DFT results

With r2SCAN+rVV10, we obtain for Zr(HPO4)F2 [Pma2, no. 28] a ΔEf of -2.87 eV atom⁻¹.
Calculations on Gd3O4 [I4/mmm, no. 139] with r²SCAN yield a ΔEf of -3.27 eV atom⁻¹.
With r²SCAN, we obtain for Cs5BaMg6Mn6Bi12 [Pmm2, no. 25] a maximum atomic magnetic moment μ_max of 4.32 Bohr magnetons, a spontaneous magnetization of 0.00 T, a Fermi-level spin polarization magnitude of 2 % and an energetic preference for ferromagnetism over the lowest-lying alternative ordering of -52 meV per magnetic atom.
With r²SCAN, we obtain for ZrFe2Si2 [I4/mmm] a ΔEf of -0.56 eV atom⁻¹.
Calculations on FeCoAl4 [P4/mmm, no. 123] with GGA-PBEsol yield a mass per unit volume of 4.92 g/cm3, a ΔE vs. competing phases of 37 meV/atom and a DOS at EF of 0.54 per eV per atom.
Calculations on GeSbBr8 [C2] with r2SCAN+rVV10 yield a computed bandgap of 0.68 eV.
With r2SCAN+DMFT at 600 K with a fixed double counting, we obtain for TiMo2Te4 [C2/m] (double counting: fixed, bands: r2scan, kelvin: 600) a magnetic-ion share of the DMFT DOS at the gap edge where that share is smaller (0 if gapless or if a wide band sets the gap) of 0.00 %.
With r²SCAN, we obtain for KAlTe2 [I-42d, no. 122] a mass per unit volume of 3.67 g/cm3 and a cohesive energy of 3.18 eV atom⁻¹.
Calculations on MoB2O6 [P1, no. 1] with HSE yield a computed smallest valence-to-conduction band separation at the same k-point of 4.18 eV.
Calculations on K3Cu2O5 [Cmmm, no. 65] with r2SCAN+U yield a B0 of 35 GPa.
Calculations on MnF6 [P-1] with r2SCAN+U+rVV10 yield a ΔEf of -1.60 eV atom⁻¹.
With r2SCAN+U+rVV10, we obtain for CuCoAsO5 [P21/c, no. 14] a computed smallest valence-to-conduction band separation at the same k-point of 0.79 eV.
Calculations on a Hf2MnAl3(02-21) slab [R-3m, no. 166] with r²SCAN yield a surface energy γ of 1.90 J/m2.
Calculations on Hf2Ti3Fe8Sb3 [Pm-3m, no. 221] with r²SCAN yield a ΔEf of -0.12 eV atom⁻¹.
With r²SCAN, we obtain for Mg7B [R-3m] a mass per unit volume of 1.88 g/cm3, a ΔE vs. competing phases of 8 meV/atom, a cohesive energy of 2.30 eV atom⁻¹ and a DOS at EF of 0.34 per eV per atom.
With HSE, we obtain for BeInAlSiN4 [Pc, no. 7] an atomic volume of 10.3 Å^3/atom.
With GGA-PBEsol, we obtain for Ir2ReO6 [P42/mnm] a mass per unit volume of 11.56 g/cm3, a ΔE vs. competing phases of 131 meV/atom and a DOS at EF of 0.45 per eV per atom.
With r2SCAN+U, we obtain for La2TbTiO6 [Cmc21, no. 36] a ΔEf of -3.63 eV atom⁻¹.
Calculations on TiV2S7 [P21/m] with r2SCAN+rVV10 (remark: the magnetic order is undecided) yield a maximum atomic magnetic moment μ_max of 1.17 Bohr magnetons, a spontaneous magnetization of 0.13 T, a Fermi-level spin polarization magnitude of 96 % and an energetic preference for ferromagnetism over the lowest-lying alternative ordering of 1 meV per magnetic atom.
When AlPO4 (phase not stated) is measured, the optical gap is 8.1 eV. With HSE, we obtain for AlPO4 (aluminum phosphate) [R3m, no. 160] a computed bandgap of 7.00 eV.
Calculations on CaPd4Si2 [P42/mnm, no. 136] with r²SCAN yield a B0 of 142 GPa.
Calculations on V3Co [Fm-3m, no. 225] with r²SCAN yield an atomic volume of 12.4 Å^3/atom.
With r²SCAN, we obtain for SrCaMoO5 [P21/c, no. 14] an atomic volume of 16.1 Å^3/atom.
With r²SCAN, we obtain for ScSn [Cmcm, no. 63] (spin-restricted) a ΔEf of -0.66 eV atom⁻¹.
With r2SCAN+DMFT at 600 K with a fixed double counting, we obtain for Rh5Sn3 [Pbam, no. 55] a magnetic-ion share of the DMFT DOS at the gap edge where that share is smaller (0 if gapless or if a wide band sets the gap) of 0.00 %.
Calculations on SbO(PO4) [C2/c, no. 15] with r2SCAN+rVV10 yield a mass per unit volume of 4.49 g/cm3, a ΔE vs. competing phases of -106 meV/atom and a cohesive energy of 4.93 eV atom⁻¹.
With r2SCAN+rVV10, we obtain for Bi2Po2Te [Pnma] a ΔEf of -0.14 eV atom⁻¹.
With r²SCAN, we obtain for a SrCaFeNbO6(310) slab [C2/c, no. 15] (remark: may be polar) a surface energy γ of 1.16 J/m2.
As measured, CuScO2 (R-3m) has an optical gap of 3.88 eV (3-layer polytype, powder, UV-vis absorption spectra). With HSE, we obtain for delafossite copper scandium oxide [R-3m, no. 166] a computed smallest valence-to-conduction band separation at the same k-point of 3.65 eV.
With HSE, we obtain for In2RuVO8 [P2/c, no. 13] a computed smallest valence-to-conduction band separation at the same k-point of 2.27 eV.
Calculations on the (103) surface of Ba3CdZnSc2As2O5 [I-4m2] with r²SCAN yield a surface energy γ of 0.81 J/m2.
Calculations on chalcopyrite lithium indium telluride with PBEsol-1/2 yield a difference between the minimum direct gap and the fundamental gap in PBEsol-1/2 of 0.00 eV.